First-principles data

Formula  Symmetry  System  Method  Remark  Result  experiment
AlCd2KSe4  I-4, no. 82  P = 2 GPa  MS1  -  volume 29.1 Å³/atom  -
RuLaBa2O6  R-3, no. 148  -1% axial strain in the [11-20] direction  HSE  not the ground state  net magnetic moment 0.30 μB/atom  -
AuPd7  Fm-3m, no. 225  -  HSE  -  formation energy -0.02 eV/atom  -
Sr3V2O8  R-3m  -  PBE0  -  calculated band gap 6.04 eV  optical gap 3.75 eV (powder, diffuse reflectance edge)
Bi2AgNi  P-3m1, no. 164  -  r²SCAN  -  density of states within about 0.4 eV of the Fermi level 0.390 states/eV per atom; highest zone-centre vibration of the computed cell 161.8 cm⁻¹  -
Pb3Ge2Si  P3m1, no. 156  -  HSE  -  calculated band gap 0.00 eV  -
NbMo6  R-3m  -  r2SCAN+SOC  -  density of states within about 0.2 eV of the Fermi level 0.487 states/eV per atom  -
Ni2TiZrGe4  P4mm, no. 99  -  r²SCAN  -  calculated band gap 0.00 eV  -
Sn2AlFe4V  R-3m, no. 166  -  GGA-PBEsol  -  lowest optical phonon at the zone centre (negative if imaginary) 122.2 cm⁻¹  -
Lu2InGaN4  Amm2  -  r²SCAN  -  lowest optical phonon at the zone centre (negative if imaginary) 71.58 cm⁻¹  -
NaAgS  P4/nmm  -  HSE  -  calculated band gap 1.27 eV  -
GaAuS2  R-3m, no. 166  -  r²SCAN  -  elastic constant C13 51.79 GPa; elastic constant C33 326.4 GPa; elastic constant C44 10.18 GPa; Poisson's ratio (Hill average) 0.360  -
Be3Zn3TeSe5  Cm  -  r²SCAN  -  formation energy -0.76 eV/atom  -
Zn2CuCa  R3m, no. 160  -  PET-MAD-S 1.6 (machine-learned potential)  -  bulk modulus 52 GPa  -
Nb2WTaP4  Fmm2, no. 42  -  PET-OMat-S (machine-learned potential)  -  volume 15.7 Å³/atom  -
InAg3  P63/mmc, no. 194  -  r2SCAN+rVV10  -  volume 18.0 Å³/atom  InAg3 (Pm-3m): volume 17.79 Å³/atom (diffraction)
Na8SeO3  Pm-3m, no. 221  -  GGA-PBEsol  doubtful: the cell and its end members may not have kept one structure  energy of mixing from Na2O and Na2Se in the Fm-3m structure 94.56 meV/atom  -
ZnZr5  P-62m, no. 189  +1.5% [1-100]/[11-20] shear strain  r²SCAN  -  mean distance to the nearest neighbour 3.039 Å; shortest distance from Zr to its first shell of neighbours 2.965 Å; longest distance from Zr to its first shell of neighbours 3.250 Å  -
AuMoTiHf  P4mm, no. 99  -  r2SCAN+rVV10  -  mean Fermi velocity 3.973 10⁵ m/s  -
Cd3ScLuLa  I4/mmm, no. 139  -  N12  -  density of states within about 0.4 eV of the Fermi level 1.012 states/eV per atom  -
Mg2ZnAsClI2  Pm  -  r²SCAN  -  mean distance from Zn to its 4 nearest neighbours 2.691 Å; mean distance from Mg to its 4 nearest neighbours 2.646 Å  -
GaSnTlF6  P3, no. 143  -  DFT-LDA  -  calculated smallest direct gap 4.079 eV  -
A-La2O3  -  +1.6% biaxial strain parallel to (10-10)  rVV10  -  energy relative to the unstrained cell 2.946 meV/atom; mean in-plane stress, positive in tension 1.752 GPa  -
wurtzite BP  P63mc, no. 186  -2.4% axial strain in the [0001] direction  HISS  -  calculated smallest direct gap 3.907 eV  BP (F-43m): smallest direct gap 4.25 eV (film, photo- and electroreflectance)